formula	space group	case	functional	remark	result	lab value
NiFeN	P4/mmm, No. 123	ε_biax = +1.5% in the (001) plane	GGA-PBEsol	-	V/N 9.5 Å^3/atom	-
2H-WSe2	-	-	r2SCAN+rVV10	-	frequency of the lowest Γ-point optical mode (negative values denote imaginary frequencies) 21.74 cm-1	-
SnPb4Se5	R-3m, No. 166	-	GGA-PBE	-	heat of formation -0.54 eV atom⁻¹	-
MgSrS2	R-3m, No. 166	-	GGA-PBEsol	-	unit cell dimension a 3.950 Å; lattice constant c 19.31 Å; mass per unit volume 3.362 g cm⁻³; average nearest-neighbour interatomic distance 2.734 Å	-
Cr2CuAgO4	C2/m, No. 12	-	SevenNet-l3i5+D3(BJ) (machine-learned potential)	without LO-TO splitting	ω_max(Γ) 617 cm-1	-
SnNbBa2O6	P4/mmm, No. 123	external pressure of 5 GPa	PET-OMAD-S (machine-learned potential)	-	V/N 13.5 Å^3/atom	-
OsMgSrO4	I4mm, No. 107	-	GGA-PBE	-	density of states within about 0.2 eV of the Fermi energy 0.371 states/eV per atom	-
sphalerite-type CdTe	-	-	PET-OMAD-S (machine-learned potential)	-	longitudinal acoustic velocity (polycrystalline average) 3.188 km/s; aggregate shear-wave velocity V_S 1.534 km/s; Debye characteristic temperature from elastic data 158.0 K	longitudinal speed of sound 3.08 km/s, transverse speed of sound 1.7 km/s (zincblende, 300 K), Debye temperature 164 K (sphalerite, 0 K)
Ge3Si	R-3m, No. 166	+3% biaxial strain parallel to (0001), zero out-of-plane strain	rev-vdW-DF2	-	strain energy per atom 19.86 meV atom⁻¹; half-trace of the in-plane stress tensor (compression negative) 4.202 GPa	-
2H-WS2	-	ε_biax = +1.5% in the (0001) plane	LDA (VWN)	-	conduction-band effective mass 0.45 m_0	-
Sc4Se3Te3	Pm, No. 6	-	PBE+D3(BJ)	-	mean distance between the Sc site and its first-shell neighbors 2.845 Å	-
Ti3ZrO8	Pm, No. 6	-	rSCAN	doubtful: it includes the strain energy of another functional's geometry	heat of formation -3.35 eV atom⁻¹	-
TiNiGe2	Pmn21	-1.5% uniaxial strain along [100]	GGA-PBEsol	-	density of states within about 0.2 eV of the Fermi energy 0.426 states/eV per atom; strain energy per atom 1.698 meV atom⁻¹; uniaxial normal stress (compression negative) -2.334 GPa	-
ZnHgSeTe	R3m, No. 160	-	LDA	-	bulk modulus 53 GPa	-
SnSSe	-	sheet	GGA-PBE	-	unit cell dimension a 3.784 Å; average nearest-neighbour interatomic distance 2.657 Å; thickness excluding van der Waals radii 3.075 Å	-
cubic perovskite SnCaO3	-	-	r²SCAN	-	computed direct gap E_g,dir 3.118 eV	-
tetrataenite (FeNi)	-	ε_biax = +1.5% in the (100) plane	GGA-PBEsol	without LO-TO splitting	ω_max(Γ) 284 cm-1	-
AlBP2	Amm2, No. 38	-	PBE+D3(BJ)	-	density of states within about 0.4 eV of the Fermi energy 0.080 states/eV per atom	-
InAl3N4	Cm, No. 8	-	mBJ	-	conduction-band effective mass 0.30 m_0	-
ZnCdSe2	P3m1, No. 156	external pressure of 4 GPa	GGA-PBEsol	-	V/N 23.6 Å^3/atom	-
TaC	P63mc, No. 186	cell parameters taken from TaN	LAK	-	density of states within about 0.2 eV of the Fermi energy 0.683 states/eV per atom; average v_F 4.095 10⁵ m/s	-
WRuIrCo	Pmmm	+1.5% uniaxial strain along [100]	MACE-MPA-0 (machine-learned potential)	-	strain energy per atom 3.102 meV atom⁻¹; uniaxial normal stress (compression negative) 5.107 GPa	-
AlCl3	P321, No. 150	-	GGA-PBE	without LO-TO splitting	ω_max(Γ) 374 cm-1	-
Sn8STe7	Pmmm	-	PET-OMat-S (machine-learned potential)	-	heat of formation -0.30 eV atom⁻¹	-
ScNi	Pm-3m, No. 221	ε_biax = -1.5% in the (001) plane	r²SCAN	-	mass per unit volume 5.597 g cm⁻³; average nearest-neighbour interatomic distance 2.714 Å; d_min(Sc–first shell) 2.714 Å; first-shell Sc bond distance (max.) 2.714 Å; out-of-plane strain normal to (001) 1.350 %	-
ZnGa2S4	Ama2	-	PBE+D4	-	heat of formation -0.86 eV atom⁻¹	-
Ta2SrBa3O9	P-3m1, No. 164	ε_biax = -2% in the (11-20) plane	GGA-PBEsol	-	unit cell dimension a 5.877 Å; lattice constant c 7.424 Å; mass per unit volume 7.390 g cm⁻³; average nearest-neighbour interatomic distance 2.165 Å; d_min(Ba–first shell) 2.821 Å; first-shell Ba bond distance (max.) 3.024 Å	unstrained Ta2SrBa3O9 (P-3m1): a = 5.95, c = 7.47 Å (powder)
PtFe	Pm-3m, No. 221	-	SevenNet-l3i5 (machine-learned potential)	not the ground state	heat of formation -0.17 eV atom⁻¹	PtFe (P4/mmm): formation enthalpy -45.9 kJ/mol (give or take 0.02)
Fe3PdCo3	R3, No. 146	-	r²SCAN	-	density of states within about 0.2 eV of the Fermi energy 0.655 states/eV per atom; electron spin polarization in an energy window around E_F -63.85 %; highest spin magnetic moment among all atomic sites 2.893 μ_B	-
Ta2LaNaO7	P4/mmm, No. 123	-	GGA-PBEsol	-	reciprocal of the direction-averaged inverse hole effective mass 1.020 m_0	-
VN	P63/mmc, No. 194	relaxed from the NiAs structure type	GGA-PBE	-	V/N 8.7 Å^3/atom	VN (Fm-3m): volume 8.79 Å³/atom (diffraction)
LaCo2As2	I4/mmm	-	PET-OMat-S (machine-learned potential)	-	V/N 17.4 Å^3/atom	volume 17.21 Å³/atom (298 K, diffraction)